Computed values

WC gives Al6Si5 (R-3c, #167) a mean atomic volume of 19.1 Å³ per atom.
HISS gives Ba2Ca2Au4As3P (Cm, #8) a mean atomic volume of 24.2 Å³ per atom.
vdW-DF3-opt2 gives Sr2CaBN3 (P4/mmm, #123) a mean atomic volume of 16.3 Å³ per atom.
DFT-r2SCAN predicts that ScIn2AlN4 (Cmmm, #65) has a mean atomic volume of 11.4 Å³ per atom.
DFT (LDA) gives LiSnAs (R-3m, #166) (-2% isotropic strain within the (10-10) plane) a mean atomic volume of 20.5 Å³ per atom.
DFT-HSE06 predicts that Hf3InN (Pm-3m, #221) has a mean atomic volume of 17.7 Å³ per atom.
DFT (LDA) predicts that L21 TiNi2In has a mean atomic volume of 13.3 Å³ per atom.
DFT-r2SCAN predicts that Sr2Au4ZnAgAl4 (C2/m, #12) (at 0.5 GPa) has a mean atomic volume of 20.8 Å³ per atom.
DFT-PBEsol gives ordered In0.75Al0.25P (I-42m, #121) a mean atomic volume of 24.0 Å³ per atom.
DFT-r2SCAN predicts that SrSn4Se2S3 (Imm2, #44) has a mean atomic volume of 26.5 Å³ per atom.
DFT (LDA) gives cubic perovskite CsHgF3 (Pm-3m, #221) (-1.2% isotropic strain within the (111) plane) a mean atomic volume of 18.0 Å³ per atom. When unstrained CsHgF3 (Pm-3m) is measured, the volume is 19.09 Å³/atom (diffraction).
MS1 gives Al2PtPd (P4/mmm, #123) a mean atomic volume of 14.2 Å³ per atom.
DFT-HSE06 predicts that HfTi2V6Mn3 (Immm, #71) has a mean atomic volume of 13.5 Å³ per atom.
MACE-MPA-0 (machine-learned potential) predicts that Ag3AuO2 (R-3m, #166) has a mean atomic volume of 18.6 Å³ per atom.
DFT-r2SCAN gives CdTlF6 (R-3, #148) (remark: doubtful) a mean atomic volume of 16.7 Å³ per atom.
r2SCAN+SOC gives ScPt6Zn (P4/mmm, #123) a mean atomic volume of 15.2 Å³ per atom.
DFT-r2SCAN gives FrRb2H3 (P-3m1) a mean atomic volume of 29.4 Å³ per atom.
DFT-PBEsol predicts that V2CO (R3m, #160) has a mean atomic volume of 8.9 Å³ per atom.
DFT-PBEsol gives LaPdSi (P6_3/mmc, #194) a mean atomic volume of 21.8 Å³ per atom.
HSE06+D3(BJ) gives ZrSnPt3Se10 (P3m1, #156) (at 1.5 GPa) a mean atomic volume of 20.6 Å³ per atom.
DFT-PBEsol predicts that TaNbTi2C3 (R3m) has a mean atomic volume of 11.7 Å³ per atom.
DFT-HSE06 predicts that Ca2LaTaO6 (R-3, #148) has a mean atomic volume of 14.4 Å³ per atom.
PET-OMat-S (machine-learned potential) gives HgZn2Te3 (P3m1, #156) a mean atomic volume of 31.9 Å³ per atom.
HISS gives LaYBi (Fmmm, #69) a mean atomic volume of 31.1 Å³ per atom.
DFT-r2SCAN predicts that TaIr2Ga (P4/mmm, #123) has a mean atomic volume of 14.8 Å³ per atom.
TM gives MnFePdGa (F-43m, #216) a mean atomic volume of 12.8 Å³ per atom.
MACE-MPA-0+D3(BJ) (machine-learned potential) gives AlInSi2S6 (Cm, #8) a mean atomic volume of 21.0 Å³ per atom.
DFT-PBEsol gives AgAuSn8 (C222, #21) (+1% isotropic strain within the (100) plane) a mean atomic volume of 25.2 Å³ per atom.
PBEsol+D3(BJ)-ATM+SOC predicts that CsAgPo (P4/nmm, #129) has a mean atomic volume of 34.0 Å³ per atom.
vdW-DF3-opt2 gives AgAu2TeSe3I (Cm) (remark: doubtful: it relaxed to a cell whose proportions differ from the given one's by over 8%) a mean atomic volume of 27.4 Å³ per atom.
LAK gives VZnAl2 (I-4m2, #119) a mean atomic volume of 14.5 Å³ per atom.
WC predicts that Cs2HgSe (Fm-3m, #225) has a mean atomic volume of 37.7 Å³ per atom.